monoclinic TaNbO5 (space group C2/m, No. 12) by SevenNet-l3i5 (machine-learned potential) => volume per atom 14 A^3/atom
CsPbI2Br perovskite (space group P4/mmm, No. 123) by MACE-MPA-0 (machine-learned potential) => volume per atom 50 A^3/atom [experiment: CsPbI2Br (P21/m): volume 48.16 Å³/atom (295 K, diffraction)]
Pb2AlTaO6 (space group P4/mmm) by SevenNet-l3i5 (machine-learned potential) => volume per atom 13 A^3/atom
rhombohedral Hf3RuN4 (space group R-3m, No. 166) by PBE => volume per atom 11 A^3/atom
tetragonal Cu2Co3Ni3 (space group P-4m2, No. 115) by SevenNet-l3i5 (machine-learned potential) => volume per atom 11 A^3/atom
CoNi3V8 (space group Pm-3m) by PBE => volume per atom 14 A^3/atom
orthorhombic GaAl2P2Sb (space group Imm2, No. 44) by PET-OMat-S (machine-learned potential) => volume per atom 24 A^3/atom
BN (space group P-6m2) by vdW-DF-C09 => volume per atom 8 A^3/atom [experiment: BN (F-43m): volume 5.91 Å³/atom (diffraction)]
tetragonal Ti2TaNbRu4 (space group P4/mmm, No. 123), (001) in-plane biaxial strain of -1% by PBEsol => volume per atom 15 A^3/atom
monoclinic InP3O9 (space group Cc, No. 9), (001) in-plane biaxial strain of -1.5% by PBE => volume per atom 14 A^3/atom [experiment: unstrained InP3O9 (Cc): volume 13.12 Å³/atom (diffraction)]
cubic NaTl3 (space group Pm-3m, No. 221) by MACE-MPA-0 (machine-learned potential) => volume per atom 29 A^3/atom
orthorhombic NbW2MoSe8 (space group Pmm2, No. 25) by PBE+D3(BJ) => volume per atom 20 A^3/atom
calcite-type InBO3, (0001) in-plane biaxial strain of -1% by PET-MAD-S 1.6 (machine-learned potential) => volume per atom 10 A^3/atom [experiment: unstrained InBO3 (R-3c): volume 10.36 Å³/atom (296 K, diffraction)]
trigonal Ga3AlAs4 (space group P3m1, No. 156), at 3 gigapascals by GFN1-xTB (tight binding) => volume per atom 22 A^3/atom
Sr2CaMoO6 (space group Fm-3m) by CHGNet 0.3.0 (machine-learned potential) => volume per atom 15 A^3/atom [experiment: Sr2CaMoO6 (P21/c): volume 13.79 Å³/atom (diffraction)]
orthorhombic NiGe, at 6 gigapascals by PET-OMAD-S (machine-learned potential) => volume per atom 13 A^3/atom [experiment: NiGe (Pnma) at ambient pressure: volume 13.40 Å³/atom (diffraction)]
rhombohedral Zn5Se2Te3 (space group R3m, No. 160), (10-10) in-plane biaxial strain of +1% by Stillinger-Weber (force field) => volume per atom 26 A^3/atom
AlB2-type ZrB2 (space group P6/mmm, No. 191) by BLYP => volume per atom 11 A^3/atom [experiment: volume 10.18 Å³/atom (diffraction)]
tetragonal CaTiO3, -2% strain applied along the [110] axis by PBE => volume per atom 11 A^3/atom [experiment: unstrained CaTiO3 (I4/mcm): volume 11.76 Å³/atom (298 K, diffraction)]
tetragonal Pb4As2O (space group I4/mmm, No. 139) by PBEsol => volume per atom 25 A^3/atom
CsCl-type ErZn by PBEsol => volume per atom 22 A^3/atom
cubic IrSi (space group P213, No. 198), +0.5% strain applied along the [001] axis by PBEsol => volume per atom 13 A^3/atom [experiment: unstrained IrSi (Pnma): volume 13.99 Å³/atom (diffraction)]
tetragonal Tl2Te5 (space group I4/m, No. 87) by RPBE => volume per atom 43 A^3/atom
hexagonal V3TaNb2C6 (space group P-6, No. 174) by LDA => volume per atom 11 A^3/atom
monoclinic MnFe2Ni (space group C2/m, No. 12), (001) in-plane biaxial strain of -1% by PBEsol (remark: doubtful) => volume per atom 10 A^3/atom
trigonal AsAlNSb (space group P3m1, No. 156) by r2SCAN => volume per atom 21 A^3/atom
ScBi2FeO6 (space group R3), +2% biaxial strain in the (0001) plane by PBE => volume per atom 14 A^3/atom
monoclinic Ga2Al2SbAs3 (space group Cm, No. 8), (010) in-plane biaxial strain of +2.25% by MACE-MPA-0 (machine-learned potential) => volume per atom 26 A^3/atom
orthorhombic NbTiSi4 (space group Amm2, No. 38) by PBEsol => volume per atom 14 A^3/atom
Ge3N4 (space group P31c), -1.6% biaxial strain in the (0001) plane by PBE => volume per atom 12 A^3/atom
Ga3AlP3As (space group Cm), +1.5% uniaxial strain along [010] by WC => volume per atom 21 A^3/atom
tetragonal Sr3InNbO7 (space group I4mm, No. 107) by PBEsol => volume per atom 14 A^3/atom